| compound | space group | case | method | result | expt. |
|---|---|---|---|---|---|
| cubic palladium diselenide | - | - | r²SCAN+rVV10 | DOS within ~0.4 eV of EF 0.532 states/eV per atom; Hill-averaged shear modulus GH 18.63 GPa; Young's modulus E in the Hill approximation 52.56 GPa; second-order elastic constant C11 111.1 GPa; second-order elastic constant C12 91.02 GPa; second-order elastic constant C44 28.14 GPa | - |
| V2NbN3 | P-6 | - | PBEsol | volume 10 Å^3/atom | - |
| Mn3AlC | Pm-3m | at 10 GPa | PBE | magnetic moment per atom 0.8 μ_B/atom | Mn3AlC (Pm-3m) at ambient pressure: saturation moment per atom = 0.726 μB (powder, 77 K, Faraday balance) |
| cubic BaZrO3 | Pm-3m | - | PET-OMat-S (machine-learned potential) | volume 15 Å^3/atom | volume = 14.73 Å³/atom (diffraction) |
| Ni3PtSi4 | #146 | -3% biaxial strain in the (0001) plane | PET-OMAD-S (machine-learned potential) | volume 12 Å^3/atom | - |
| Nb2Pd3Te8 | #55 | - | PBE | volume 29 Å^3/atom | - |
| trigonal tellurium | - | - | PBE+D3(BJ) | compression modulus 37 GPa | bulk modulus = 23 GPa (298 K, isothermal) |
| AgMo | #65 | +0.8% biaxial strain in the (001) plane | LDA | DOS within ~0.2 eV of EF 0.698 states/eV per atom; Fermi velocity averaged over the Fermi surface 5.703 10⁵ m/s; strain-induced change in total energy 2.308 meV per atom; average in-plane stress (tensile positive) 3.081 GPa | - |